Calculated properties

crystal, space group, system, functional, remark, result, measured
rhombohedral NbW2C2, "R-3m, #166", -, HSE, -, softest optical mode frequency at q = 0 (negative if unstable) 91.77 cm^-1, -
LiScSn2O6, R3, -, SevenNet-0+D3(BJ) (machine-learned potential), -, elastic constant C44 69.77 GPa; νH 0.292; polycrystalline longitudinal sound velocity 6.343 km s⁻¹; S-wave velocity of the polycrystalline material 3.441 km s⁻¹; Debye temperature derived from elastic moduli 505.2 K, -
B2 MgLa, -, -, AM05, -, computed energy band gap 0.0 eV, "band gap = 0 eV (a metal, no gap)"
tetragonal SrNiSn3, "I4mm, #107", -, HSE, -, average DOS within approximately ±0.2 eV of the Fermi level 0.285 states/eV per atom, -
monoclinic PbCd3Se2S2, "C2, #5", [001]–[010] shear strain: +4.5%, HSE, -, computed energy band gap 2.2 eV, -
monoclinic As4Se5, "P21/m, #11", at 6 GPa, MACE-MPA-0+D3(BJ) (machine-learned potential), without LO-TO splitting, highest Γ-point phonon frequency 246 cm^-1, -
hexagonal Ag4Pt2GaSi, "P-6m2, #187", -, HSE, -, average DOS within approximately ±0.2 eV of the Fermi level 0.375 states/eV per atom, -
NaCl-type CdS, -, "ε_[110] = +1%, uniaxial", GW (G₀W₀@r2SCAN), -, computed energy band gap 1.2 eV, unstrained CdS (P63mc): band gap = 2.58 eV (at 1.3 K)
hexagonal HfCu2, "P6/mmm, #191", "(0001) biaxial strain, ε∥ = +2.25%, ε⊥ = 0", SG4, without LO-TO splitting, highest Γ-point phonon frequency 218 cm^-1, -
monoclinic Sb4Se4I3Cl, "Cm, #8", -, PET-OMat-S+D3(BJ) (machine-learned potential), -, atomic volume 31 A^3/atom, -
tetragonal TiZnSb, "P4/nmm, #129", -, r2SCAN+SOC, -, atomic volume 19 A^3/atom, -
tetragonal MgLaCu2Al, "I-4m2, #119", -, optB88-vdW, -, average DOS within approximately ±0.2 eV of the Fermi level 0.819 states/eV per atom, -